Calculated properties

* monoclinic CsGeSe3 in C2/c, no. 15: a learned potential, on a structure that the potential relaxed and DFT didn't mean atomic volume of the structure optimised with a machine-learned potential and not with DFT 34.84 Å³ per atom, ΔEf with both energy and relaxation from an ML potential instead of DFT -0.724 eV atom⁻¹, MLIP energy above competing phases (MLIP-relaxed structure, no DFT relaxation) 49 meV atom⁻¹; vs lab value: CsGeSe3 (Pna21): volume 34.02 Å³/atom (293 K, diffraction)
* tetragonal Pt4ZnAlSi in P4/mmm, no. 123: a learned potential, on a structure that the potential relaxed and DFT didn't mean atomic volume of the structure optimised with a machine-learned potential and not with DFT 14.58 Å³ per atom, ΔEf with both energy and relaxation from an ML potential instead of DFT -0.684 eV atom⁻¹, MLIP energy above competing phases (MLIP-relaxed structure, no DFT relaxation) 87 meV atom⁻¹
* rhombohedral Li3Al2Nb3O12 in R3, no. 146: a learned potential, on a structure that the potential relaxed and DFT didn't mean atomic volume of the structure optimised with a machine-learned potential and not with DFT 9.87 Å³ per atom, ΔEf with both energy and relaxation from an ML potential instead of DFT -2.923 eV atom⁻¹, MLIP energy above competing phases (MLIP-relaxed structure, no DFT relaxation) 52 meV atom⁻¹
* cubic Y3Ni4Pb13 in Pm-3n, no. 223: a learned potential, on a structure that the potential relaxed and DFT didn't mean atomic volume of the structure optimised with a machine-learned potential and not with DFT 23.70 Å³ per atom, ΔEf with both energy and relaxation from an ML potential instead of DFT -0.168 eV atom⁻¹, MLIP energy above competing phases (MLIP-relaxed structure, no DFT relaxation) 88 meV atom⁻¹
* cubic Na2Ge17 in Fd-3m, no. 227: a learned potential, on a structure that the potential relaxed and DFT didn't mean atomic volume of the structure optimised with a machine-learned potential and not with DFT 23.90 Å³ per atom, ΔEf with both energy and relaxation from an ML potential instead of DFT 0.030 eV atom⁻¹, MLIP energy above competing phases (MLIP-relaxed structure, no DFT relaxation) 63 meV atom⁻¹
* tetragonal YNbO4 in P4/nbm, no. 125: a learned potential, on a structure that the potential relaxed and DFT didn't mean atomic volume of the structure optimised with a machine-learned potential and not with DFT 11.96 Å³ per atom, ΔEf with both energy and relaxation from an ML potential instead of DFT -3.473 eV atom⁻¹, MLIP energy above competing phases (MLIP-relaxed structure, no DFT relaxation) 21 meV atom⁻¹; vs lab value: YNbO4 (C2/c): volume 12.36 Å³/atom (diffraction)
* tetragonal Mg2IrH4 in I4/mmm, no. 139: a learned potential, on a structure that the potential relaxed and DFT didn't mean atomic volume of the structure optimised with a machine-learned potential and not with DFT 9.72 Å³ per atom, ΔEf with both energy and relaxation from an ML potential instead of DFT -0.378 eV atom⁻¹, MLIP energy above competing phases (MLIP-relaxed structure, no DFT relaxation) 0.0 meV atom⁻¹
* tetragonal BeP2O6 in I41/a, no. 88: a learned potential, on a structure that the potential relaxed and DFT didn't mean atomic volume of the structure optimised with a machine-learned potential and not with DFT 14.18 Å³ per atom, ΔEf with both energy and relaxation from an ML potential instead of DFT -2.612 eV atom⁻¹, MLIP energy above competing phases (MLIP-relaxed structure, no DFT relaxation) 35 meV atom⁻¹; vs lab value: BeP2O6 (P21/c): volume 11.51 Å³/atom (diffraction)
* SrCuGe2Si in I4mm: a learned potential, on a structure that the potential relaxed and DFT didn't mean atomic volume of the structure optimised with a machine-learned potential and not with DFT 19.05 Å³ per atom, ΔEf with both energy and relaxation from an ML potential instead of DFT -0.314 eV atom⁻¹, MLIP energy above competing phases (MLIP-relaxed structure, no DFT relaxation) 46 meV atom⁻¹
* LiCdIn in Pmma: a learned potential, on a structure that the potential relaxed and DFT didn't mean atomic volume of the structure optimised with a machine-learned potential and not with DFT 20.17 Å³ per atom, ΔEf with both energy and relaxation from an ML potential instead of DFT -0.218 eV atom⁻¹, MLIP energy above competing phases (MLIP-relaxed structure, no DFT relaxation) 16 meV atom⁻¹
* hexagonal MgAl4S7 in P63, no. 173: a learned potential, on a structure that the potential relaxed and DFT didn't mean atomic volume of the structure optimised with a machine-learned potential and not with DFT 20.56 Å³ per atom, ΔEf with both energy and relaxation from an ML potential instead of DFT -1.180 eV atom⁻¹, MLIP energy above competing phases (MLIP-relaxed structure, no DFT relaxation) 230 meV atom⁻¹
* monoclinic SrS4O13 in C2/c, no. 15: a learned potential, on a structure that the potential relaxed and DFT didn't mean atomic volume of the structure optimised with a machine-learned potential and not with DFT 17.71 Å³ per atom, ΔEf with both energy and relaxation from an ML potential instead of DFT -1.658 eV atom⁻¹, MLIP energy above competing phases (MLIP-relaxed structure, no DFT relaxation) 46 meV atom⁻¹
* tetragonal Pt3Be2Al2Si2 in I-4m2, no. 119: a learned potential, on a structure that the potential relaxed and DFT didn't mean atomic volume of the structure optimised with a machine-learned potential and not with DFT 15.00 Å³ per atom, ΔEf with both energy and relaxation from an ML potential instead of DFT -0.587 eV atom⁻¹, MLIP energy above competing phases (MLIP-relaxed structure, no DFT relaxation) 119 meV atom⁻¹
* CuAlSi in F-43m: a learned potential, on a structure that the potential relaxed and DFT didn't mean atomic volume of the structure optimised with a machine-learned potential and not with DFT 14.88 Å³ per atom, ΔEf with both energy and relaxation from an ML potential instead of DFT -0.030 eV atom⁻¹, MLIP energy above competing phases (MLIP-relaxed structure, no DFT relaxation) 104 meV atom⁻¹
* rhombohedral LiPd2Cu in R-3m, no. 166: a learned potential, on a structure that the potential relaxed and DFT didn't mean atomic volume of the structure optimised with a machine-learned potential and not with DFT 13.37 Å³ per atom, ΔEf with both energy and relaxation from an ML potential instead of DFT -0.240 eV atom⁻¹, MLIP energy above competing phases (MLIP-relaxed structure, no DFT relaxation) 64 meV atom⁻¹
* Ba2MgMoN4 in Fddd: a learned potential, on a structure that the potential relaxed and DFT didn't mean atomic volume of the structure optimised with a machine-learned potential and not with DFT 18.31 Å³ per atom, ΔEf with both energy and relaxation from an ML potential instead of DFT -0.617 eV atom⁻¹, MLIP energy above competing phases (MLIP-relaxed structure, no DFT relaxation) 298 meV atom⁻¹
* Rb6NaLu5F22 in Fddd: a learned potential, on a structure that the potential relaxed and DFT didn't mean atomic volume of the structure optimised with a machine-learned potential and not with DFT 18.98 Å³ per atom, ΔEf with both energy and relaxation from an ML potential instead of DFT -3.814 eV atom⁻¹, MLIP energy above competing phases (MLIP-relaxed structure, no DFT relaxation) 53 meV atom⁻¹
* monoclinic Na2SO4 in Pc, no. 7: a learned potential, on a structure that the potential relaxed and DFT didn't mean atomic volume of the structure optimised with a machine-learned potential and not with DFT 15.41 Å³ per atom, ΔEf with both energy and relaxation from an ML potential instead of DFT -2.009 eV atom⁻¹, MLIP energy above competing phases (MLIP-relaxed structure, no DFT relaxation) 69 meV atom⁻¹; vs lab value: Na2SO4 (Cmcm): volume 12.57 Å³/atom (diffraction); Na2SO4 (Fddd): formation enthalpy -1384.5 kJ/mol, or -2.0499 eV/atom (298 K)
* monoclinic Cu3PdTaTe4 in Cm, no. 8: a learned potential, on a structure that the potential relaxed and DFT didn't mean atomic volume of the structure optimised with a machine-learned potential and not with DFT 23.48 Å³ per atom, ΔEf with both energy and relaxation from an ML potential instead of DFT -0.291 eV atom⁻¹, MLIP energy above competing phases (MLIP-relaxed structure, no DFT relaxation) 45 meV atom⁻¹
* K3HfTe3I in P63/mmc: a learned potential, on a structure that the potential relaxed and DFT didn't mean atomic volume of the structure optimised with a machine-learned potential and not with DFT 36.21 Å³ per atom, ΔEf with both energy and relaxation from an ML potential instead of DFT -1.248 eV atom⁻¹, MLIP energy above competing phases (MLIP-relaxed structure, no DFT relaxation) 46 meV atom⁻¹
* orthorhombic KIrB in Cmce, no. 64: a learned potential, on a structure that the potential relaxed and DFT didn't mean atomic volume of the structure optimised with a machine-learned potential and not with DFT 20.80 Å³ per atom, ΔEf with both energy and relaxation from an ML potential instead of DFT 0.142 eV atom⁻¹, MLIP energy above competing phases (MLIP-relaxed structure, no DFT relaxation) 286 meV atom⁻¹
* tetragonal FeBe2P in I4/mmm, no. 139: a learned potential, on a structure that the potential relaxed and DFT didn't mean atomic volume of the structure optimised with a machine-learned potential and not with DFT 12.49 Å³ per atom, ΔEf with both energy and relaxation from an ML potential instead of DFT 0.009 eV atom⁻¹, MLIP energy above competing phases (MLIP-relaxed structure, no DFT relaxation) 349 meV atom⁻¹
* orthorhombic AgAuS in Cmcm, no. 63: a learned potential, on a structure that the potential relaxed and DFT didn't mean atomic volume of the structure optimised with a machine-learned potential and not with DFT 19.96 Å³ per atom, ΔEf with both energy and relaxation from an ML potential instead of DFT -0.020 eV atom⁻¹, MLIP energy above competing phases (MLIP-relaxed structure, no DFT relaxation) 32 meV atom⁻¹
* cubic Mg2CuTl in Fm-3m, no. 225: a learned potential, on a structure that the potential relaxed and DFT didn't mean atomic volume of the structure optimised with a machine-learned potential and not with DFT 18.80 Å³ per atom, ΔEf with both energy and relaxation from an ML potential instead of DFT -0.020 eV atom⁻¹, MLIP energy above competing phases (MLIP-relaxed structure, no DFT relaxation) 85 meV atom⁻¹